Simulation summary

formula; space group; case; theory; remark; result; experiment
BC9N2; Cm, #8; -; r²SCAN+rVV10; -; volume 9.0 Å³/atom; -
PtGaSi; R-3m, #166; -; r2SCAN; -; energy of formation -0.57 eV/atom; -
GaZr2SiTe2; P-4m2; -; r2SCAN; -; "shear modulus 33 GPa; Young's modulus 78 GPa"; -
Pt2SeS; P-4m2; -; HSE06; -; computed band gap 1.43 eV; -
ScMo(PO4)3; R-3, #148; Ag_i; r2SCAN; may include the filling of a band; binding energy of one added Ag atom 0.12 eV; -
RbHf5N6; P63/mmc, #194; -; r2SCAN; -; "density 11.33 g/cm³; energy above competing phases 35 meV/atom; cohesive energy 6.81 eV/atom; states at Fermi level 0.22 per eV per atom"; -
Ta4AlC3 MAX phase; -; -; r2SCAN; -; volume 12.8 Å³/atom; volume 12.64 Å³/atom (293 K, diffraction)
PdIn; Pm-3m; compare: mixture; BEEF-vdW against the same mixture relaxed again; -; energy in BEEF-vdW above the mixture of its competing phases -8 meV per atom; -
Lu5Co4Ge10; P4/mbm; (110) surface, another cut, no spin; r2SCAN; -; surface energy 1.48 J/m2; -
Sb2AsS2; C2/m, #12; -; r²SCAN+D4; -; energy of formation -0.22 eV/atom; -
Si18S35; P1, #1; -; HSE06; -; computed band gap 3.15 eV; -
Ba2CaWO6; Fm-3m, #225; -; r2SCAN; -; "density 6.65 g/cm³; energy above competing phases -67 meV/atom; cohesive energy 6.19 eV/atom"; -
(1 1 0) FeAl3 surface; P42/mnm, #136; ISPIN = 1; r2SCAN; may be polar; surface energy 2.03 J/m2; -
pyrochlore Nd2Ir2O7; -; -; r²SCANh; "4f moments left out; the magnetic order is undecided"; "largest atomic moment 0.50 μB; magnetisation 0.00 T; lead of parallel spins over the best other order -1 meV per magnetic atom"; ordered moment 2.4 μB (pyrochlore, powder, for Nd, neutron scattering)
La5ThW2O13Cl5; P-1; (010) surface; r²SCAN+rVV10; -; surface energy 0.69 J/m2; -
Ag2HgSnTe4; P3m1; -; r²SCAN+rVV10; -; energy of formation -0.08 eV/atom; -
RbLaIr4Si4; P4/mmm, #123; -; r2SCAN; -; energy of formation -0.81 eV/atom; -
Y7Cu16O29(BO3); P1, #1; -; HSE06; -; volume 10.8 Å³/atom; -
Ga16As15I; P3m1, #156; -; r²SCANh; -; computed band gap 0.68 eV; -
CoGa5O9; P-1, #2; -; r2SCAN; -; net moment 0.00 μB/atom; -
Co15IrPt56; P-31m; -; r2SCAN; -; bulk modulus 250 GPa; -
Ru2Si2O9; Cm, #8; -; r²SCAN+rVV10; -; "shear modulus 33 GPa; Young's modulus 85 GPa"; -
AgAlSiSe4; I-4; -; r²SCAN+rVV10; -; volume 24.9 Å³/atom; -
K7Na; Fm-3m; (100) surface; r2SCAN; -; surface energy 0.12 J/m2; -